According to DFT-PBEsol, tetragonal MnPd₈ (I4/mmm, No. 139) (spins alternating (001) planes) has a magnetic moment of 0.00 μB per atom.
According to PET-OMat-S (machine-learned potential), Ti5Pd2NiSi8 (Pm) (+2% biaxial strain in the (001) plane) has a volume of 14.9 Å³ per atom.
According to DFT-r2SCAN, rhombohedral Co₃Si₂ (R3̄m, No. 166) (remark: doubtful: it includes the strain energy of another functional's geometry) has a formation energy of -0.25 eV per atom.
At the DFT-PBEsol level, tetrabasic lead sulfate (Pb₅SO₈) shows a volume of 17.7 Å³ per atom. Experiment gives Pb5SO8 (P21/c) a volume of 17.52 Å³/atom (diffraction).
At the DFT (LDA) level, hexagonal NiTiGe (P6̄2m, No. 189) (at 20 GPa) shows a computed band gap of 0.00 eV.
At the WC level, monoclinic VCsAs₂O₇ (C2, No. 5) (+4.5% biaxial strain in the (010) plane) shows a magnetic moment of 0.18 μB per atom.
According to BEEF-vdW, tetragonal chromium nitride (I4/mmm, No. 139) has a transverse speed of sound in a polycrystal of 5.006 km/s and an elastic Debye temperature of 795.4 K.
At the v2-sregTM level, rhombohedral AlCo₃Ag₃ (R3m, No. 160) (spins ferromagnetic) shows a magnetic moment of 0.58 μB per atom.
According to MACE-MPA-0 (machine-learned potential), tetragonal Au₂KPO₄ (I4̄2m, No. 121) has a lowest optical phonon at the zone centre (negative if imaginary) of -65.59 cm⁻¹.
At the MS-B86bl level, trigonal Al₆OsReU₄ (P3̄m1, No. 164) (+4.5% uniaxial strain along [0001]) shows a computed band gap of 0.00 eV.
At the DFT-r2SCAN level, trigonal Al₅Ni₄Co (P3m1, No. 156) (at 8 GPa) shows a density of states within about 0.2 eV of the Fermi level of 0.558 states/eV per atom, a spin polarisation near the Fermi level of -23.60 % and a largest spin moment on one atom of 1.498 μB.
At the DFT-HSE06 level, monoclinic magnesium metasilicate (P2₁/c, No. 14) (+2% biaxial strain in the (100) plane) (remark: doubtful: the cell isn't fully relaxed) shows a computed smallest direct gap of 6.642 eV, an energy relative to the unstrained cell of 3.930 meV/atom and a mean in-plane stress, positive in tension of 2.908 GPa. Experiment gives unstrained MgSiO3 (enstatite, Pbca) a band gap of 8.8 eV (300 K, normal-incidence specular reflectance).
According to DFT-HSE06, orthorhombic Ti₂W₃Ta₃ (Immm, No. 71) (at 12 GPa) has a density of states within about 0.2 eV of the Fermi level of 0.663 states/eV per atom.
According to DFT-r2SCAN, trigonal CdIn₆Ca₂ (P3̄m1, No. 164) (on the lattice of Sr2In6Cd) has a density of states within about 0.2 eV of the Fermi level of 0.395 states/eV per atom.
At the r2SCAN+D3(BJ) level, cyclododecasulfur (sulfur) (at 3 GPa) shows a longest distance from S to its first shell of neighbours of 2.046 Å and a change in volume of -14.58 %.
At the DFT-HSE06 level, tetragonal PdNiZrSi₂ (I4̄m2, No. 119) shows a density of states within about 0.2 eV of the Fermi level of 0.390 states/eV per atom, a shear modulus (Hill average) of 73.33 GPa, a Young's modulus (Hill average) of 193.4 GPa, an elastic constant C11 of 239.7 GPa, an elastic constant C12 of 124.1 GPa and an elastic constant C13 of 149.9 GPa.
According to SG4, monoclinic InZn₂AgSe₄ (Pm, No. 6) has a shear modulus (Hill average) of 17.38 GPa, a Young's modulus (Hill average) of 47.31 GPa, a Poisson's ratio (Hill average) of 0.361, a longitudinal speed of sound in a polycrystal of 3.776 km/s, a transverse speed of sound in a polycrystal of 1.761 km/s and an elastic Debye temperature of 202.5 K.
At the DFT-PBEsol level, tetragonal platinum tetrafluoride (I4₁md, No. 109) (-0.75% uniaxial strain along [110]) shows an energy relative to the unstrained cell of -0.612 meV/atom and a uniaxial stress, positive in tension of 0.170 GPa.
At the DFT-PBEsol level, hexagonal TaTi₂C (P6₃/mmc, No. 194) (at 20 GPa) shows a density of states within about 0.2 eV of the Fermi level of 0.812 states/eV per atom.
At the DFT-r2SCAN level, tetragonal Sn₂IrRhBa (I4̄m2, No. 119) (+1.2% biaxial strain in the (100) plane) shows a density of states within about 0.2 eV of the Fermi level of 0.357 states/eV per atom, an energy relative to the unstrained cell of 2.469 meV/atom and a mean in-plane stress, positive in tension of 1.305 GPa.
According to DFT-HSE06, triclinic Ta₄WCrZr₂C₈ (P1̄, No. 2) (+3% biaxial strain in the (001) plane) has a magnetic moment of 0.15 μB per atom.
According to SevenNet-l3i5 (machine-learned potential), tetragonal AlIr₇ (I4/mmm, No. 139) has a bulk modulus of 342 GPa.
According to r2SCAN+D3(BJ), triclinic C₁₀H₂CuF₁₂O₄ (P1̄, No. 2) (at 3 GPa) has a computed band gap of 1.80 eV.
According to DFT-PBEsol, LiNbO3-type zinc metastannate (R3c, No. 161) has a lattice constant a of 5.286 Å, a lattice constant c of 14.03 Å, a density of 6.812 g/cm³ and a mean distance to the nearest neighbour of 2.009 Å. Experimentally, it has a = 5.262, c = 14.003 Å (powder).